Calculated properties

According to DFT-r2SCAN, spinel trinickel tetrasulfide has a crystallographic density Dx of 4.84 g/cm³, an energy relative to competing phases of -38 meV per atom, an E_coh per atom of 4.17 eV/atom and a DOS(EF) of 0.41 per eV per atom. In experiments on it, the density is 4.7 g/cm³.
According to r2SCAN+U, monoclinic NiCoF₆ in No. 14 has a mean atomic volume of 11.3 Å3/atom.
At the DFT-r2SCAN level, Eu2SiO4 in P21/m shows a crystallographic density Dx of 6.44 g/cm³ and an E_coh per atom of 6.07 eV/atom. As measured, Eu2SiO4 (monoclinic, P21/c) has a density of 6.67 g/cm³ (single crystal, 293 K).
According to r2SCAN+rVV10, monoclinic TlH₅P₂O₈ in No. 15 has a net magnetic moment μ of 0.00 Bohr magnetons per atom.
According to DFT-r2SCAN, trigonal LiRhS₂ in No. 164 has a crystallographic density Dx of 4.58 g/cm³ and an energy relative to competing phases of -13 meV per atom.
According to DFT-PBE, orthorhombic LiGd₆ZnAl₂ in No. 35 has a net magnetic moment μ of 4.76 Bohr magnetons per atom.
At the r2SCAN+U level, rhombohedral SrFe₂O(BO₃)₂ in No. 148 shows a mean atomic volume of 15.2 Å3/atom.
According to DFT-HSE06, TlCd4AsSe4 in Imm2 has a computed minimum direct band gap of 0.79 eV.
According to r2SCAN+rVV10, monoclinic NaF₂ in No. 11 has a shear modulus G of 14 GPa and a Young modulus of 36 GPa.
At the DFT-r2SCAN level, tetragonal Ba₂ReTcO₆ in No. 123 shows a net magnetic moment μ of 0.00 Bohr magnetons per atom.
According to DFT-PBE, monoclinic K₂Cu₂Zr₃Se₈ in No. 12 has a mean atomic volume of 26.2 Å3/atom.
At the DFT-PBE level, tetragonal NaAuF₆ in No. 132 (no spin) shows a formation energy of -1.45 eV/atom.
According to r2SCAN+U, PbCo(TeO3)2 in P21/c has a net magnetic moment μ of 0.00 Bohr magnetons per atom.
According to DFT-PBE, tetragonal CrPt₅As in No. 123 has a crystallographic density Dx of 16.27 g/cm³, an energy relative to competing phases of 33 meV per atom, an E_coh per atom of 5.20 eV/atom and a DOS(EF) of 0.94 per eV per atom.
According to DFT-r2SCAN, tetragonal HgZn(SeCN)₄ in No. 82 has a mean atomic volume of 22.2 Å3/atom. When it is measured, the volume is 21.32 Å³/atom (293 K, diffraction).
According to DFT-r2SCAN, hexagonal CaNiAs in No. 194 has a formation energy of -0.91 eV/atom.